compound	symmetry	functional	result	experiment
NiV2Te2O10	P-1	r2SCAN+U	computed Eg (direct) 2.32 eV	-
orthorhombic Cd2ZnS3	Imm2, no. 44	HSE06	computed Eg (direct) 2.37 eV	-
monoclinic Ca2Mg(BO3)2	C2/m, no. 12	HSE06	computed Eg (direct) 6.30 eV	-
BaP3	P21/c	HSE06	computed Eg (direct) 2.21 eV	-
chalcopyrite silver aluminum telluride	-	HSE06	computed Eg (direct) 2.09 eV; density ρ 5.26 g/cm³; E_compound − E_competing phases -68 meV atom⁻¹	band gap 2.27 eV (chalcopyrite, direct)
orthorhombic BiNb2O6F	Imma, no. 74	HSE06	computed Eg (direct) 3.58 eV; computed Eg^SOC 3.15 eV	-
Mo2TeSe3	P3m1	HSE06	computed Eg (direct) 1.35 eV; computed Eg^SOC 1.05 eV	Mo2TeSe3 (alloy, P63/mmc): optical gap 1.42 eV (1 layer, photoluminescence peak)
monoclinic Bi3InS6	P21/m, no. 11	HSE06	computed Eg (direct) 1.78 eV; computed Eg^SOC 1.38 eV	-